Within MS-PBEl, tetragonal ordered KAl₀.₅Ga₀.₅Se₂ (space group I-4) is found to have an electron effective mass m* of 0.36 m0.
Sc2WN4 (space group Fddd) was studied in HSE06, where its calculated direct band gap equals 1.733 eV.
Experimentally, Nb3Si (Pm-3m) has a volume of 18.79 Å³/atom (diffraction). A15 Nb₃Si was studied in HSE06, where its volume per atom equals 16 Å3/atom.
Within HSEsol, tetragonal Ti-Rh-Al compound TiRh₄Al₃ (space group P4/mmm) is found to have a calculated band gap Eg of 0.0 eV.
trigonal Zr₃SSe₃Te₂ (space group P3m1) was studied in rVV10, where its elastic stiffness constant C33 equals 41.81 GPa, its elastic stiffness constant C44 equals 10.85 GPa and its Poisson's ratio from the Hill-averaged bulk and shear moduli equals 0.252.
monoclinic CoAsO₄ (space group C2/m) ((100) in-plane biaxial strain of -1.2%) was studied in r2SCAN+D3(BJ), where its calculated band gap Eg equals 2.0 eV.
SrPdP (space group P-6m2) was studied in mBEEF, where its formation enthalpy equals -1.1 eV atom⁻¹.
cubic strontium yttrium gold oxide (Sr₂YAuO₆) (space group Fm-3m) was studied in LDA (remark: doubtful), where its electron effective mass m* equals 0.46 m0.